C2H3InO5 (I-42d): theory against experiment

Volume: calculated: r²SCAN+rVV10 10.57 Å³/atom; r²SCAN 10.85 Å³/atom | experiment: 10.66 Å³/atom (298 K, diffraction)